DFT results

According to PET-OMat-S (machine-learned potential), Sr2Ti2Sb2OF2 (space group I4/mmm) (+1.5% biaxial strain in the (001) plane) has a volume of 20.5 Å³ per atom.

At the r2SCAN+D3(BJ) level, hexagonal ordered InSe0.5S0.5 (space group No. 187) shows an electron effective mass of 0.15 electron masses.

According to AM05, ZrGeSi2O8 (space group P3m1) (on the lattice of TiGeSi2O8) has a hole mass (harmonic mean over directions) of 1.984 m_e.

According to optB88-vdW, WC-type MoN has a volume of 10.3 Å³ per atom. In experiments on MoN (P63mc), the volume is 10.01 Å³/atom (diffraction).